DFT results

Nb₄N₅ in I4/m, #87 / rev-vdW-DF2 / average volume per atom: 11.2 Å3/atom; vs measured: volume = 11.28 Å³/atom (diffraction)
CuI in P63mc / rev-vdW-DF2 / average volume per atom: 26.8 Å3/atom; vs measured: CuI (F-43m): volume = 29.08 Å³/atom (diffraction)
cobalt(II) oxide in R3m, #160 / rev-vdW-DF2 (remark: has imaginary modes; open d shells are described poorly without a U) / average volume per atom: 11.1 Å3/atom; vs measured: CoO (Fm-3m): volume = 9.68 Å³/atom (diffraction)
Ti₃B₄ in Immm, #71 / rev-vdW-DF2 / average volume per atom: 9.6 Å3/atom
titanium monoxide in P-62m, #189 / rev-vdW-DF2 / average volume per atom: 10.3 Å3/atom; vs measured: TiO (Fm-3m): volume = 9.11 Å³/atom (diffraction)
MoAl₃ in C2/m, #12 / rev-vdW-DF2 / average volume per atom: 15.2 Å3/atom; vs measured: MoAl3 (Cm): volume = 15.11 Å³/atom (diffraction)
IrF6 in Pnma / rev-vdW-DF2 (remark: open d shells are described poorly without a U) / average volume per atom: 14.8 Å3/atom; vs measured: volume = 14.22 Å³/atom (diffraction)
vanadium pentafluoride in Pnma, #62 / rev-vdW-DF2 (remark: has imaginary modes) / average volume per atom: 14.1 Å3/atom; vs measured: volume = 14.16 Å³/atom (diffraction)